RbLiCl2 in Cmcm, No. 63 was studied in B3PW91, where its V/N equals 27.8 Å³ per atom.
HfAuGa in F-43m, No. 216 was studied in r2SCAN (remark: without LO-TO splitting), where its highest Γ-point phonon frequency equals 176 1/cm.
Within PET-MAD-S 1.6 (machine-learned potential), NaAgPo in P4/nmm is found to have a lowest optical phonon frequency at Γ (imaginary shown as negative) of 31.56 1/cm.
Within HSE06, VCoGe in P6_3/mmc, No. 194 ((0001)-plane biaxial strain: -2.4%, cell clamped out of plane) is found to have an elastic strain energy of 26.48 meV/atom and a direction-averaged in-plane stress σip (positive for tension) of -15.53 GPa.
AuInSn in Pmn2_1, No. 31 was studied in LDA, where its formation enthalpy equals -0.16 eV atom⁻¹.
Within PET-OMat-S (machine-learned potential), Co2Ni in P-3m1, No. 164 is found to have a maximum zone-centre phonon frequency ω_max of the modelled cell of 265.3 1/cm.
CaAgSeCl in R-3m, No. 166 was studied in SevenNet-0+D3(BJ) (machine-learned potential), where its V/N equals 23.7 Å³ per atom.
Hf2TiS6 in P-3m1, No. 164 (biaxial ε∥ = +1%, (0001) plane) was studied in HSE06+D3, where its calculated direct gap Eg,dir equals 1.446 eV, its elastic strain energy equals 2.072 meV/atom and its direction-averaged in-plane stress σip (positive for tension) equals 1.671 GPa.
Ga4SbAsBi2 in I-4, No. 82 was studied in MGGAC, where its electron effective mass equals 0.03 m0.
Within PBEsol, Ba2ScTiO6 in Fm-3m (on the lattice of Ba2ScSnO6) is found to have a density of states within about 0.2 eV of the Fermi energy of 0.675 states/eV per atom.
LaMgAsO in P4/nmm, No. 129 was studied in rMGGAC (remark: doubtful), where its harmonic average of the effective mass of holes over crystal directions equals 0.552 m0.
Within r2SCAN, Au2RuBr6 in R-3 (on the lattice of Ag2RuBr6) is found to have a density of states within about 0.2 eV of the Fermi energy of 0.721 states/eV per atom, an electron spin polarization in an energy window around EF of -56.80 % and a maximum spin magnetic moment on a single atom of 0.698 Bohr magnetons.
In the lab, Al0.5In0.5P (alloy, F-43m) shows a smallest direct gap of 2.69 eV (film, 5 K). InAlP2 in Pmn2_1, No. 31 was studied in RS-DDH, where its calculated direct gap Eg,dir equals 2.245 eV.
Within PBEsol, BeZnCdS2Se in P21 is found to have a harmonic average of the effective mass of holes over crystal directions of 0.382 m0, a G_VRH of 31.42 GPa, a Hill Young's modulus EH of 82.45 GPa, a maximum zone-centre phonon frequency ω_max of the modelled cell of 550.5 1/cm, an energy of mixing ΔE_mix (reference states: Be2CdS2Se and Zn2CdS2Se, both in space group Cmc21) of 2.365 meV/atom and a Poisson's ratio νH in the Hill approximation of 0.312.
Within WC, beta-magnesium silver antimonide (remark: without LO-TO splitting) is found to have a highest Γ-point phonon frequency of 221 1/cm.
Within LDA+U, FeVF6 in Fm-3m, No. 225 (remark: not the ground state) is found to have a maximum spin magnetic moment on a single atom of 4.357 Bohr magnetons.
Within HSE06, MgCuAgHfTe4 in I-4, No. 82 is found to have a calculated band gap Eg of 1.89 eV.
KY2NbO6 in R3, No. 146 was studied in OFR2, where its formation enthalpy equals -3.10 eV atom⁻¹.
Within HSE12s, Fe2Ni2Al in R-3m, No. 166 (remark: doubtful) is found to have a V/N of 12.4 Å³ per atom.
ZrVN in P3m1, No. 156 was studied in HSE06, where its single-crystal elastic constant C13 equals 119.6 GPa, its single-crystal elastic constant C33 equals 406.6 GPa, its single-crystal elastic constant C44 equals 66.08 GPa, its Poisson's ratio νH in the Hill approximation equals 0.321, its speed of sound (longitudinal, polycrystalline) equals 7.023 km s⁻¹ and its shear sound speed (polycrystalline) equals 3.605 km s⁻¹.
Within PBEsol, TaTiGe in P-62m, No. 189 (remark: doubtful) is found to have an electron-phonon resistivity at 300 K of 122.4 μΩ-cm.
NOBrF4 in I4cm, No. 108 (P = 3 GPa) was studied in r²SCAN+D3(BJ), where its calculated band gap Eg equals 2.10 eV.
Within r²SCAN+D3(BJ)-ATM, Sr3PBr3 in Pm-3m, No. 221 (remark: without LO-TO splitting) is found to have a highest Γ-point phonon frequency of 200 1/cm.
Ru3Al5 in P2/m, No. 10 was studied in PET-MAD-S 1.6 (machine-learned potential), where its B0 equals 127 GPa.
Y6NbS12 in R-3, No. 148 was studied in MACE-MPA-0 (machine-learned potential) (remark: without LO-TO splitting), where its highest Γ-point phonon frequency equals 338 1/cm.
Within HISS, MgHg4Te5 in I-4m2, No. 119 is found to have a calculated direct gap Eg,dir of 0.784 eV.
NaSrBi in F-43m, No. 216 was studied in PBEsol+D3 (remark: without LO-TO splitting), where its highest Γ-point phonon frequency equals 143 1/cm.
When MgSiN2 (Pna21) is measured, the smallest direct gap is 6.35 eV (film, optical transmittance). Within HSE06, chalcopyrite magnesium silicon nitride (uniaxial strain ε = +4.5% along [110]) is found to have a calculated direct gap Eg,dir of 4.981 eV.
Within PBEsol, RbCd2BO3BrCl in R3 is found to have a speed of sound (longitudinal, polycrystalline) of 3.145 km s⁻¹, a shear sound speed (polycrystalline) of 1.536 km s⁻¹ and an elastic Debye temperature θD of 173.8 K.
Within PBEsol, Mo4Rh in R-3m, No. 166 is found to have a formation enthalpy of 0.10 eV atom⁻¹.
Pb6Se4S in C2, No. 5 was studied in PBEsol, where its formation enthalpy equals -0.40 eV atom⁻¹.
Ra2Be4As3P in Amm2 was studied in PET-MAD-S 1.6 (machine-learned potential), where its shear sound speed (polycrystalline) equals 2.475 km s⁻¹ and its elastic Debye temperature θD equals 298.0 K.